First-principles data

With PBEsol, we obtain for the (001) surface of B19 WIr [Pmma] (9.6 Å film) a γ_surf of 2.90 J m-2.
With PET-OMat-S (machine-learned potential), we obtain for trigonal InZnVF6 [P312, #149] a lowest optical phonon frequency at Γ (imaginary shown as negative) of 56.15 1/cm.
With r2SCAN, we obtain for a neutral Ca vacancy in CaRh2B2 [Fddd] (30-atom cell) a mean radial shift ⟨Δr⟩ of the defect's first neighbours (negative if inward) of 0.007 Å and a maximum atomic displacement in the host lattice of 0.073 Å.
With PBEsol, we obtain for the (110) surface of RhCoZnAl [F-43m] (6.2 Å film) a γ_surf of 2.21 J m-2.
Calculations on the (11-20) surface of InGaAlAs3 [P3m1] (6.2 Å film) with PBEsol yield an ionization potential of 5.13 eV.
With PBEsol+DMFT, we obtain for Co3Si2Ge [P-3m1] a largest long-lived d-shell local moment in the paramagnetic state of 0.287 μ_B, a largest instantaneous d-electron local moment of 1.334 μ_B and a QP mass enhancement of 1.476.
Calculations on NbIrIn [P-62m] with PET-OMat-S (machine-learned potential) yield an elastic modulus C44 of 66.57 GPa, a Poisson's ratio from the Hill-averaged bulk and shear moduli of 0.333, an aggregate compressional wave velocity VP of 4.648 km s⁻¹, a polycrystalline transverse sound velocity of 2.326 km s⁻¹ and a θD^el of 298.8 K.
Calculations on the (100) surface of OsSbTe [P21/c] (12.1 Å film) with r2SCAN yield an ionization potential of 4.86 eV.
With HSE06, we obtain for Ag substituting for V in rutile VO2 [P42/mnm] (1 in 8) a total spin moment ms of the cell of 4 μ_B and a largest on-site spin moment of 0.889 μ_B.
With HSE06, we obtain for the (100) surface of CdHg2S3 [I-4m2] (8.3 Å film) a calculated band gap Eg of 1.77 eV.
With PBEsol, we obtain for orthorhombic CeNiAl4 [Cmcm, #63] a heat of formation of -0.52 eV/atom.
Calculations on a monoclinic ordered CdS0.6Se0.4(010) slab [Cm, #8] (4.2 Å thick) with PBEsol yield an ionization potential of 5.87 eV.
With HSE06, we obtain for the (001) surface of Pb5S4Te [Immm] (10.6 Å film) a calculated band gap Eg of 0.16 eV.
Calculations on a tetragonal LaTiPt2Zn(100) slab [I-4m2, #119] (6.0 Å thick) with PBEsol yield a calculated band gap Eg of 0.00 eV.
Calculations on a cubic LiTaCoAl(110) slab [F-43m, #216] (16.6 Å thick) with r2SCAN yield an E_vac − EF of 3.47 eV.
Calculations on tetragonal Sc4Hf4BiAs3 [I4mm, #107] with PET-OMAD-S (machine-learned potential) yield a polycrystalline transverse sound velocity of 2.074 km s⁻¹ and a θD^el of 253.0 K.
With PBEsol, we obtain for DyNi2Si2 [I4/mmm] a heat of formation of -0.90 eV/atom.
Calculations on a free-standing 2D crystal of hexagonal SnAt2 [P63mc, #186] (1L) with N12-SX yield an electron affinity (EA) of 3.43 eV.
With PBEsol, we obtain for a Zr-on-Nb substitution (ZrNb) (site 3 of 3) in orthorhombic Ta7Nb5 [Cmmm, #65] (sublattice concentration 1/10) a mean density of states in a window of roughly ±0.4 eV centred on EF of 1.367 states/eV per atom.
Calculations on a monoclinic TiSi3C4(010) slab [Cm, #8] (4.7 Å thick) with HSEsol yield an ionization potential of 5.19 eV.
With HSE06, we obtain for Fe substituting for Al (next to 8 Al and 4 Ti) in Ti2AgAl5 [P4/mmm] (1 in 20) a mean density of states in a window of roughly ±0.4 eV centred on EF of 0.315 states/eV per atom, a spin polarisation of the electronic states near the Fermi level of 2.19 %, a total spin moment ms of the cell of 2.451 μ_B and a largest on-site spin moment of 2.958 μ_B.
Calculations on Hf substituting for Sc (next to 5 Sb and 1 Te) in Sc4Sb3Te [Cmmm] (1 in 16) with PBEsol yield a mean density of states in a window of roughly ±0.4 eV centred on EF of 0.380 states/eV per atom.
As measured, ErCo2Si2 (I4/mmm) has a = 3.874, c = 9.704 Å (295 K, diffraction). With PBEsol, we obtain for ErCo2Si2 [I4/mmm] a length of lattice vector a of 3.808 Å, a length of lattice vector c of 9.717 Å, a crystallographic density Dx of 8.044 g/cc, a mean NN distance of 2.386 Å and a minimum distance between any two atoms of 2.241 Å.
Calculations on a neutral missing Al atom (VAl) (next to 1 P and 3 Sb) in rhombohedral ordered In0.25Al0.75P0.75Sb0.25 [R3m, #160] (cell size N_atoms = 32) with MS1 (remark: doubtful: the moment doesn't fit the electron count, so bands are partly filled on this k-mesh) yield a total spin moment ms of the cell of 1.114 μ_B and a largest on-site spin moment of 0.292 μ_B.